Computed values

Compound  Space group  Case  Functional  Remark  Result  lab value
Ni6FeMn  P4/mmm  -  GGA-PBEsol  -  atomic volume 10.7 Å³ per atom  -
Y2S2Se  R-3m  -  CAM-B3LYP  -  theoretical bandgap energy 6.02 eV  -
HfVCoSi2  I-4m2  -  HSE  -  magnetic moment per atom 0.85 μB/atom  -
Au2IrMg3  P4/mmm  -  r²SCAN  -  unit cell dimension a 3.134 angstrom; cell parameter along the c axis 10.06 angstrom; theoretical density 11.07 g cm⁻³; average nearest-neighbor distance 2.753 angstrom  -
AuBGeS4  I-4  on the lattice of AgBGeS4  GGA-PBEsol  -  Debye temperature (elastic) 245.6 K  -
PdTi2Te4  C2/m  -  r²SCAN  -  D(E) averaged from about 0.2 eV below to about 0.2 eV above EF 0.514 states/eV per atom  -
ordered SnHgSe0.5Te1.5  R-3m  -  PET-OMAD-S (machine-learned potential)  -  atomic volume 27.6 Å³ per atom  -
TiGa4O8  C2/m  +1.5% shear deformation between [001] and [010]  r²SCAN  -  optical transition energy (median) 8.465 eV; elastic strain energy 0.670 meV per atom; shear stress τ 1.270 GPa  -
As4Al2NSb5  Pm  -  GGA-PBEsol  -  D(E) averaged from about 0.4 eV below to about 0.4 eV above EF 0.269 states/eV per atom  -
Pt2Sn2TiS10  P3m1  -  HSE  -  theoretical minimum vertical band gap 1.000 eV  -
MoTa7  R-3m  -  SCAN+rVV10  -  D(E) averaged from about 0.2 eV below to about 0.2 eV above EF 1.103 states/eV per atom  -
CBr4 phase II  -  pressurized to 6 GPa  r2SCAN+D3(BJ)  -  electron effective mass 1.55 m_e  -
AlGaSe3  Cmc2_1  -  r2SCAN+D3(BJ)  -  atomic volume 22.7 Å³ per atom  -
CaZrO3  Cmcm  -  WC  -  hole effective mass (harmonic mean over directions) 1.003 m_e  -
Sn3Ge12C  P3m1  -  r²SCAN  -  atomic volume 23.7 Å³ per atom  -
antimonselite (Sb2Se3)  -  +1.5% shear deformation between [001] and [010]  rev-vdW-DF2  -  electron effective mass 0.41 m_e  unstrained Sb2Se3 (Pnma): electron mass 2.2 m_e
PdFe5  P-3m1  -  EAM (force field)  without LO-TO splitting  ω_max(Γ) 252 cm^-1  -
hcp Fe  P6_3/mmc  +3% strain applied along the [1-100] axis  EAM (force field)  -  atomic volume 12.4 Å³ per atom  unstrained Fe (Im-3m): volume 11.78 Å³/atom (298 K, diffraction)
Li3Pt7  C2/m  -  GGA-PBEsol  -  theoretical density 16.48 g cm⁻³; average nearest-neighbor distance 2.660 angstrom; unit cell dimension a 13.79 angstrom; b-axis length 3.831 angstrom; cell parameter along the c axis 5.388 angstrom; β (conventional cell) 101.0 deg  -
Nb6HfC2N5  Imm2  -  r²SCAN  -  longest C bond length in the first coordination shell 2.238 angstrom  -
In2MgO4  Cmce  -  HSE  -  electron effective mass 0.25 m_e  -
Pb2Cd2SnSe5  P-1  at 1 GPa  GGA-PBEsol  -  atomic volume 25.0 Å³ per atom  -
Y2LaCaTe4  Imma  Imma site ordering, fraction of unlike pairs = 46%  PET-OMat-S (machine-learned potential)  -  atomic volume 31.2 Å³ per atom  -
Na2HI  P4/mmm  -  DFT-LDA  -  lowest q = 0 optical phonon frequency ν_opt (minus sign if imaginary) -183.1 cm^-1  -
WS3  Pm-3m  +0.5% strain applied along the [111] axis  TM  doubtful: the k-mesh, or the interpolation on it, may be too coarse  atomic volume 25.4 Å³ per atom  -
ordered Ta0.5Nb0.5B2  P6/mmm  -  r²SCAN  -  theoretical bandgap energy 0.00 eV  -
AuNi2IO6  R3  -  GGA-PBEsol  doubtful  ΔEf -0.34 eV per atom  -
Al4Ga2N3P3  Cm  (100) plane strained biaxially by +2%  HSE  -  unit cell dimension a 17.89 angstrom; b-axis length 3.557 angstrom; cell parameter along the c axis 5.809 angstrom; theoretical density 3.436 g cm⁻³; average nearest-neighbor distance 2.041 angstrom; distance from aluminum to the closest atom in its first coordination shell 1.891 angstrom  -
AgLiWO4  I-4  -  r²SCAN  -  atomic volume 15.8 Å³ per atom  -
Cu2Y2O5  P4_2/m  -  PET-OMat-S (machine-learned potential)  -  atomic volume 12.1 Å³ per atom  Cu2Y2O5 (Pna21): volume 13.07 Å³/atom (diffraction)
V2C  P-3m1  using the Ta2C cell parameters  r²SCAN  -  D(E) averaged from about 0.2 eV below to about 0.2 eV above EF 0.901 states/eV per atom; mean carrier speed at the Fermi energy 1.645 10⁵ m/s; elastic modulus C11 -1.90 GPa; elastic modulus C12 -232.1 GPa; elastic modulus C13 -187.8 GPa; elastic modulus C33 -52.41 GPa  -
In2ZnTi  P4/mmm  -  optB86b-vdW  -  atomic volume 18.6 Å³ per atom  -